DFT results

Q: What does r²SCAN give for Ag5PS4Br2 (space group Amm2)?
A: The volume is 23 Å³ per atom.

Q: What does r2SCAN+rVV10 give for Rb3Np2PuS6 (space group C2/m)?
A: The volume is 28 Å³ per atom.

Q: What does r²SCAN give for ThZn3Ga (space group I4mm)?
A: The volume is 19 Å³ per atom.

Q: What does r2SCAN+rVV10 give for K3YU2S6 (space group C2/m)?
A: The volume is 27 Å³ per atom.

Task: estimate the r2SCAN+rVV10 result for RbK2InI4 (space group P2/m).
Answer: volume 44 Å³ per atom

Task: estimate the r²SCAN result for Na3WO3N (space group Pmn21).
Answer: volume 16 Å³ per atom

Task: estimate the r²SCAN result for ordered Cd0.8Zn0.2F2 (space group R-3m).
Answer: volume 13 Å³ per atom

Task: estimate the r²SCAN result for Y3Mg2RuIr2Zn (space group Amm2).
Answer: volume 20 Å³ per atom

Task: estimate the r2SCAN+rVV10 result for C34H18O2 (space group C2).
Answer: volume 10 Å³ per atom
In the lab, it shows a volume of 10.39 Å³/atom (296 K, diffraction).

Q: What does r2SCAN+U give for Rb3CuPd2F9 (space group C2/m)?
A: The volume is 15 Å³ per atom.

Q: What does r2SCAN+rVV10 give for BaAu3Bi (space group C2/m)?
A: The volume is 26 Å³ per atom.

Q: What does r2SCAN+U give for Na4Ni3MnO8 (space group C2/m)?
A: The volume is 10 Å³ per atom.

Task: estimate the r2SCAN+U result for FrNi(CO3)2 (space group R-3).
Answer: volume 14 Å³ per atom

Q: What does r2SCAN+rVV10 give for LaGaSe2 (space group Pmc2_1)?
A: The volume is 25 Å³ per atom.

Q: What does r²SCAN give for YP7 (space group P2_1/c)?
A: The volume is 19 Å³ per atom.

Task: estimate the r²SCAN result for Li2Cd2TeO6 (space group C2/m).
Answer: volume 13 Å³ per atom